Calculated properties

- MgZnO₂ in R3̄m: DFT (LDA) (remark: without LO-TO splitting) maximum zone-center phonon frequency (no LO-TO splitting) 553 1/cm
- Al4SeS3 in P-3m1, P-3m1 order with 0% unlike pairs: PBE+D3(BJ) mass density 2.652 g/cm³, average nearest-neighbour interatomic distance 2.348 Å, unit-cell edge length a 3.592 Å, cell length c 31.72 Å
- Pb₂HfZrO₆ in P4/mmm: GW (G0W0 from PBE) calculated energy gap 2.62 eV
- M'-type YTaO₄, (100) in-plane biaxial strain of -1%: DFT-PBE calculated Eg (direct) 4.483 eV; vs expt.: unstrained YTaO4 (C2/c): band gap = 5.0 eV (transmittance)
- wurtzite AlN in P63mc, +1.5% biaxial strain in the (0001) plane, other dimensions held: DFT-PBEsol average nearest-neighbour interatomic distance 1.914 Å, shortest center-to-vertex distance in the N coordination polyhedron 1.914 Å, longest N bond length in the first coordination shell 1.917 Å
- WSiC2 in P3m1, -3% biaxial strain in the (0001) plane: SevenNet-0 (machine-learned potential) atomic volume 11.2 Å^3/atom
- MnIn₂O₄ in Fd3̄m, (001) in-plane biaxial strain of +1.5%: DFT-PBE (remark: without LO-TO splitting) maximum zone-center phonon frequency (no LO-TO splitting) 516 1/cm
- SnPbO₃ in Amm2: DFT (LDA) atomic volume 13.4 Å^3/atom; vs expt.: SnPbO3 (Fd-3m): volume = 15.39 Å³/atom (diffraction)
- Ge₂SeTe in P2₁/m: DFT (LDA) calculated Eg (direct) 0.508 eV
- Hf₂SnO₆ in P3̄m1: HSE06@PBE calculated energy gap 4.12 eV
- GeCSi₆ in R3, (0001) in-plane biaxial strain of -1%: GFN1-xTB (tight binding) atomic volume 17.5 Å^3/atom
- Ni₃Si₅Sb in P3m1: SevenNet-0 (machine-learned potential) bulk elastic modulus 110 GPa
- MgCdGa in I4̄m2: SevenNet-0 (machine-learned potential) lowest optical phonon frequency at Γ (imaginary shown as negative) 52.97 1/cm
- La3Ir8Ni in P63/mmc: DFT-PBE atomic volume 18.4 Å^3/atom
- ZrTi2GeO8 in P2, +1.5% uniaxial strain along [010]: PET-OMat-S (machine-learned potential) atomic volume 12.3 Å^3/atom
- Al2TeSe in R3m: vdW-DF-C09 lowest optical phonon frequency at Γ (imaginary shown as negative) 49.18 1/cm